First-principles data

We ran r2SCAN+U on orthorhombic Ba2U2O7 (Imma) (at a temperature of 300 K) and found that its median heat-carrier MFP is 3.3 nm, its median group speed of heat-conducting phonon modes is 2.2 km s⁻¹ and its median relaxation time of heat-carrying phonons is 2.3 ps.
We ran r2SCAN + spin-orbit coupling on tetragonal YBi2O4F (P4/mmm) and found that its undoped Seebeck coefficient α at 900 K (scattering rate ∝ DOS) is -862 μV K⁻¹.
We ran DFT-r2SCAN on low-cristobalite AlPO4 (C2221) and found that its position of the strongest Raman peak is 277 cm^-1, its percentage contribution of the strongest mode to the total integrated Raman intensity is 23, its absolute Raman scattering efficiency of the strongest line is 16 ×10⁻⁹ per cm per sr, its total Raman efficiency S_tot is 69 ×10⁻⁹ per cm per sr and its average high-frequency dielectric constant ε∞ is 2.14. As measured, AlPO4 (P3221) has an electronic permittivity of 2.35 (along c, optical value quoted from Weber's handbook).
We ran r2SCAN+rVV10 on orthorhombic GeO (Pca21) (at a temperature of 300 K) and found that its v_median of heat carriers along the axis of largest κ is 2.2 km s⁻¹ and its median relaxation time of heat-carrying phonons along the highest-κ direction is 30 ps.
We ran DFT-r2SCAN on orthorhombic Li2PdP2O7 (Imma) and found that its per-axis rms displacement of Li atoms from equilibrium at 298 K is 0.138 Å, its per-axis rms displacement of Pd atoms from equilibrium at 298 K is 0.101 Å, its per-axis rms displacement of P atoms from equilibrium at 298 K is 0.097 Å and its per-axis rms displacement of O atoms from equilibrium at 298 K is 0.113 Å.
When Rb3CeAc2S6 (C2/m) is calculated with r2SCAN+rVV10, the u_rms(Ac) along a at 298 K is 0.086 Å, the Ac rms displacement from equilibrium along b, ⟨u_b²⟩^(1/2), at 298 K is 0.086 Å, the rms vibrational amplitude of actinium in the c direction at 298 K is 0.106 Å, the u_rms(S) along a at 298 K is 0.103 Å, the S rms displacement from equilibrium along b, ⟨u_b²⟩^(1/2), at 298 K is 0.103 Å and the rms vibrational amplitude of sulfur in the c direction at 298 K is 0.108 Å.
When Ba3In(BO3)3 (R-3) (at 300 K) is calculated with DFT-r2SCAN, the median heat-carrier MFP is 41 nm, the median group speed of heat-conducting phonon modes is 2.6 km s⁻¹ and the median relaxation time of heat-carrying phonons is 12 ps.
We ran r2SCAN+U on monoclinic CaMn3O(PO4)3 (P21/m) (at a temperature of 600 K) and found that its frequency at which the normalised accumulated lattice thermal conductivity reaches 50% is 78 cm^-1 and its frequency at which the normalised accumulated lattice thermal conductivity reaches 90% is 404 cm^-1.
When hexagonal Ru (P63/mmc) is calculated with DFT-r2SCAN, the elastic compliance sum S11 + S12 at 0 K is 1.42 1/TPa, the elastic compliance constant s13 at T = 0 K is -0.38 1/TPa and the elastic compliance constant s33 at T = 0 K is 1.73 1/TPa.
We ran r2SCAN and r2SCAN+rVV10 on hexagonal W2SeS3 (P-6m2) and found that its highest polar LO phonon frequency is 437 cm^-1.
We ran DFT-HSE06 on Ta2VF12 (P-1) and found that its electronic dielectric constant is 2.33, its RI is 1.53, its Δn is 0.014, its R (below Eg) is 0.043 and its αe is 14.7 Å³ per formula unit.
When conduction-band electrons in zinc-blende CdSe (F-43m) is calculated with r2SCAN + spin-orbit coupling, the thermoelectric power at 600 K and a carrier density of 1e+18 cm⁻³ is -293 μV K⁻¹ and the thermoelectric power at 600 K and a carrier density of 1e+19 cm⁻³ is -125 μV K⁻¹.